Calculated properties

With rVV10, we obtain for Mo1 Se4 Sn1 (P2/m, monoclinic) (remark: doubtful: it includes the strain energy of another functional's geometry) an E_form of -0.28 eV atom⁻¹.
Calculations on Al1 Ga4 In3 N8 (Pm, monoclinic) with GGA-PBE yield an E_form of -0.29 eV atom⁻¹.
Calculations on Al3 Co1 Ru2 (Pmmm, orthorhombic) with GGA-PBE yield an E_form of -0.63 eV atom⁻¹.
Calculations on RhCo (Pm-3m) with rSCAN (remark: doubtful: it includes the strain energy of another functional's geometry) yield an E_form of 0.00 eV atom⁻¹.
With GGA-PBEsol, we obtain for O9 S1 Te2 (Cmmm, orthorhombic) (remark: doubtful: it includes the strain energy of another functional's geometry) an E_form of -0.59 eV atom⁻¹.
Calculations on Al2 C3 Hf5 (R-3m, rhombohedral) with GGA-PBEsol (remark: doubtful: it includes the strain energy of another functional's geometry) yield an E_form of -0.84 eV atom⁻¹.
With r²SCAN, we obtain for IrPtSi2 (Pmm2) an E_form of -0.56 eV atom⁻¹.
Calculations on Au3 Pt1 Th2 (P-6m2, hexagonal) with GGA-PBEsol yield an E_form of -0.79 eV atom⁻¹.
Experiment gives RhAl (Pm-3m) a formation enthalpy of -212.7 kJ/mol (powder, direct synthesis calorimetry). With PET-OMat-S (machine-learned potential), we obtain for rhodium aluminide (RhAl) (R-3m, rhombohedral) an E_form of -0.73 eV atom⁻¹.
Calculations on K1 La1 O6 Ru2 (P4/mmm, tetragonal) with vdW-DF-cx (remark: doubtful: it includes the strain energy of another functional's geometry) yield an E_form of -1.97 eV atom⁻¹.
Calculations on Au2 Bi1 Ca4 Pb1 (R-3m, rhombohedral) with LDA (remark: doubtful: it includes the strain energy of another functional's geometry) yield an E_form of -0.78 eV atom⁻¹.
Calculations on Fe6AgSn4 (R-3m) with GGA-PBEsol yield an E_form of 0.11 eV atom⁻¹.